Computed values

Within r2SCAN+rVV10, Ba2BeP2 (Ibam) is found to have a volume per atom of 26.4 Å³ per atom. thorium osmium silicide (Th2OsSi3) (Imm2) was studied in r2SCAN+rVV10, where its volume per atom equals 20.5 Å³ per atom. Within r2SCAN+rVV10, barium tin telluride (BaSnTe2) (R-3m) is found to have a volume per atom of 37.6 Å³ per atom. Within r2SCAN+rVV10, In3AsTe2Br2 (P3m1) is found to have a volume per atom of 34.5 Å³ per atom. Au3Pb2Bi (P3m1) was studied in r²SCAN, where its volume per atom equals 26.2 Å³ per atom. Within r2SCAN+rVV10, NaZn2Cl5 (P21) is found to have a volume per atom of 25.2 Å³ per atom. K3Sn2GeSb3 (P3m1) was studied in r2SCAN+rVV10, where its volume per atom equals 34.6 Å³ per atom. yttrium copper chloride (Y3CuCl3) (Pm-3m) was studied in r2SCAN+rVV10, where its volume per atom equals 24.4 Å³ per atom. Within r²SCAN, BaSbO3 (P-1) is found to have a volume per atom of 15.5 Å³ per atom. Within r2SCAN+rVV10, NbOBr2 (C2) is found to have a volume per atom of 22.8 Å³ per atom. ordered AlI1.5Br1.5 (Cm) was studied in rev-vdW-DF2, where its volume per atom equals 31.5 Å³ per atom. Within r2SCAN+D4, TiH2Se4 (P21) is found to have a volume per atom of 20.7 Å³ per atom. When ThIn (Pbcm) is measured, the volume is 29.22 Å³/atom (diffraction). Within r²SCAN, the Th-In compound ThIn (Cmcm) is found to have a volume per atom of 30.3 Å³ per atom. Li2NbOF5 (Cm) was studied in r²SCAN, where its volume per atom equals 10.7 Å³ per atom. Within r²SCAN, lithium hafnium phosphide (Li2HfP2) (P-3m1) is found to have a volume per atom of 16.8 Å³ per atom. Experiment gives TlInS2 (P63/mmc) a volume of 23.43 Å³/atom (diffraction). TlInS2 (I-42d) was studied in r²SCAN, where its volume per atom equals 28.6 Å³ per atom.